r²SCAN+rVV10 predicts that Ag2HgSSe3Sn [#1] has a crystal density of 6.38 g/cc, a formation energy with respect to competing phases of 15 meV/atom and an atomization energy per atom of 2.99 eV atom⁻¹. RPBE predicts that the (114) surface of GePd4Sb [#62] (remark: on (114), next to Pd) has a RPBE activation energy for CH4 dissociation from the gas phase of 1.42 eV, a CH4 dissociation TS energy (RPBE) of 1.42 eV and a final-state energy EFS for CH4 dissociation (adjacent fragments, RPBE) of 1.14 eV. DFT (r2SCAN) gives N16NiPt7 [#148] a modulus of rigidity (G) of 200 GPa and a Young modulus of 493 GPa. DFT (r2SCAN) predicts that Al3BC [#185] has a mean atomic volume of 12.0 A^3/atom. r²SCAN0 gives F48Pd8Pt7W [#148] a calculated electronic band gap of 2.12 eV. r²SCAN+rVV10 predicts that Br3H4NSn [#62] has a mean atomic volume of 18.3 A^3/atom. DFT (r2SCAN) predicts that the (101) surface of Ta5Ge3 [I4/mcm] has a surface energy per unit area of 1.91 J m⁻². DFT (r2SCAN) gives Cu2PS4 [#121] a net spin moment of 0.12 μB per atom. DFT (r2SCAN) gives cubic Laves phase CaNi2 a surface energy for the energetically favored orientation and termination of 0.87 J m⁻² and a Φ (lowest-energy face, lowest-energy termination) of 2.92 eV. DD-r²SCANH with spin-orbit coupling gives Mg3S2Se [#9] an excess of the smallest direct bandgap over the fundamental bandgap at the DD-r2SCANH level of 0.00 eV. DFT (r2SCAN) predicts that FK5La4O16Si4 [#82] has a modulus of rigidity (G) of 40 GPa and a Young modulus of 105 GPa. r²SCAN+rVV10 gives a neutral Sb vacancy in MgSb2Se4 [#12] a change in net spin moment caused by a single vacancy of 0.00 μ_B. the study of a defect (r²SCAN, against HSE06's band edges, with one trapped carrier's self-interaction removed) predicts that Sc on Si's site in alpha-Si3N4 [P31c] has a mid-gap defect formation energy in the most favourable chemical-potential limit of 1.71 eV. r²SCAN+rVV10 predicts that Al2O7Sb2Sr [#148] has an incompressibility of 69 GPa. r²SCAN+rVV10 gives C12F12 [P63/m] a mean atomic volume of 11.6 A^3/atom. In the lab, C12F12 (I41/a) shows a volume of 12.62 Å³/atom (125 K, diffraction). DFT (r2SCAN) gives BaCaN8V4 [#162] an incompressibility of 103 GPa. DFT (r2SCAN) gives HoNiIr [Imma] a crystal density of 14.27 g/cc, a formation energy with respect to competing phases of -13 meV/atom and a total density of states (TDOS) at EF of 0.81 per eV per atom. DFT (r2SCAN) gives Ag2PdSe [#63] a mean atomic volume of 18.5 A^3/atom. vdW-DF-cx gives pyrite-type O2Pb a net spin moment of 0.00 μB per atom. DFT (r2SCAN) gives SmCuSn [P63mc] a crystal density of 8.21 g/cc, a formation energy with respect to competing phases of 12 meV/atom and a total density of states (TDOS) at EF of 0.13 per eV per atom. r²SCAN+rVV10 predicts that Cu16Cd7Sn8WTe16S16 [Cm] has a formation enthalpy of -0.29 eV atom⁻¹. DFT (r2SCAN) predicts that the (11-1) surface of wolframite-type InVO4 [P2/c] has a surface energy per unit area of 0.80 J m⁻². DFT (r2SCAN) predicts that the (20-21) surface of hexagonal GeMn3 has a WF of 4.21 eV. DFT (r2SCAN) gives the (001) surface of Ge2LaNi [#63] (non-spin-polarized) a WF of 3.82 eV. r²SCANh predicts that O7V4 [#2] has a formation enthalpy of -2.78 eV atom⁻¹. Experimentally, it has a formation enthalpy of -2663.6 kJ/mol (298 K). DFT-PBEsol predicts that the (111) surface of Hf3Si2 [#127] has a surface energy per unit area of 2.32 J m⁻². r²SCAN+rVV10 predicts that AuIn31S16Sn16 [#1] has an incompressibility of 44 GPa. DFT (r2SCAN) gives the (112) surface of Zr5Hg3 [I4/mcm] a WF of 3.69 eV. DFT-PBEsol predicts that InN2Zr3 [#194] has a net spin moment of 0.00 μB per atom. derived from HSE06, and from the study of doping limits (r²SCAN+rVV10, against HSE06's band edges) gives Ag2CdS4Si [#7] a doping-limit window width of 1.09 eV. hybrid DFT (HSE06) predicts that Ag2ZnIn2S5 [Cm] has a calculated direct gap Eg^dir of 1.24 eV. hybrid DFT (HSE06) predicts that hexagonal H3O3Tb (remark: 4f levels left out) has a calculated electronic band gap of 5.49 eV.